DFT results

Formula & Symmetry & System & Theory & Remark & Bulk modulus [GPa] & lab value \\
\hline
InAlO3 & Pm-3m & - & MACE-MPA-0 (machine-learned potential) & - & 146 & - \\
SnS & Fm-3m & on the lattice of PbS & DFT (r2SCAN) & - & 41 & unstrained SnS (gamma): bulk modulus 86 GPa \\
YGaN2 & R-3m & - & optB88-vdW & - & 171 & - \\
SnGeSi14 & P-42m & - & PET-OMat-S (machine-learned potential) & - & 81 & - \\
ZrSiC2 & P63mc & - & PET-OMat-S (machine-learned potential) & - & 153 & - \\
InGaSeTe & P-6m2 & - & PBE+D3(BJ) & - & 28 & - \\
HgZn2STe2 & P3m1 & - & DFT (r2SCAN) & - & 50 & - \\
OsRhAl2 & Fm-3m & - & DFT (PBE) & - & 220 & - \\
HgZnSTe & R3m & - & Stillinger-Weber (force field) & - & 69 & - \\
Ta2W2C3N & Fmm2 & - & MACE-MPA-0 (machine-learned potential) & - & 395 & - \\
Zn4HfSiO8 & I-4 & - & SevenNet-l3i5+D3(BJ) (machine-learned potential) & - & 115 & - \\
MnFeB8 & P2/m & - & PET-OMat-S (machine-learned potential) & - & 256 & - \\
CsInSeTe & Fmmm & - & PET-OMAD-S (machine-learned potential) & - & 18 & - \\
IrCo2Al & P4/mmm & - & DFT (PBEsol) & - & 243 & - \\
diamond cubic Si & Fd-3m & - & Tersoff (force field) & - & 99 & bulk modulus 98 GPa (cubic diamond, 298 K) \\
wurtzite AlAs & P63mc & on the lattice of GaAs & DFT (r2SCAN) & - & 78 & unstrained AlAs (F-43m): bulk modulus 74 GPa (X-ray diffraction in a diamond anvil cell) \\
GaAl2AsSb2 & Imm2 & - & DFT (PBEsol) & - & 58 & - \\
HgZn3S2Se2 & P3m1 & - & SevenNet-0 (machine-learned potential) & - & 56 & - \\
HfSSe & P-3m1 & - & PBE+D3(BJ) & - & 38 & - \\
Cd4Zn2S5Te & P3m1 & - & Stillinger-Weber (force field) & - & 73 & - \\
CdMgSSe & Pmm2 & - & r2SCAN+rVV10 & - & 57 & - \\
Y4AlN5 & R-3m & - & MACE-MPA-0 (machine-learned potential) & - & 167 & - \\
ZrGeO4 & I-4m2 & - & DFT (PBE) & - & 166 & ZrGeO4 (I41/a): bulk modulus 238 GPa \\
ScCuOSe & Pmm2 & - & MACE-MPA-0 (machine-learned potential) & - & 83 & - \\
SC16 GaAs & Pa-3 & - & RPBE & - & 52 & GaAs (zincblende, F-43m): bulk modulus 75.5 GPa (300 K) \\
Cr3GeO8 & Pmmm & - & PET-OMat-S (machine-learned potential) & - & 200 & - \\
Fe3Ge2 & P-6m2 & - & DFT (r2SCAN) & doubtful & 138 & - \\
Sc2TiFeO6 & Amm2 & - & MACE-MPA-0 (machine-learned potential) & - & 96 & - \\
Na2Mg2CS & P4mm & - & PET-MAD-S 1.6 (machine-learned potential) & - & 45 & - \\
AlZrTaC3 & C2/m & - & SevenNet-0 (machine-learned potential) & - & 235 & - \\
rocksalt TlBr & Fm-3m & on the lattice of TlCl & DFT (PBE) & - & 28 & unstrained TlBr (Pm-3m): bulk modulus 22.4 GPa (adiabatic) \\
TiZn2Ge & P4/mmm & - & SevenNet-0 (machine-learned potential) & - & 102 & - \\